Computed values

Compound  Space group  Theory  Formation energy [eV per atom]  measured
spinel cobalt(II,III) sulfide  -  r2SCAN0  -0.71  formation enthalpy -347.5 kJ/mol (linnaeite, 298 K)
half-Heusler lithium zinc nitride  -  vdW-DF-cx  -0.35  formation enthalpy -137 kJ/mol (powder, high-temperature oxide melt drop solution calorimetry)
3R-zirconium(II) chloride  -  MACE-MPA-0 (a learned potential that was trained on PBE), at its own relaxed structure and not DFT's  -1.66  ZrCl2 (phase not stated): formation enthalpy -502 kJ/mol (298.15 K)
δ-titanium(II) hydride  Fm-3m  r2SCAN+D3  -0.58  formation enthalpy -144.4 kJ/mol, or -0.4987 eV/atom (powder, experimental value quoted from a compilation)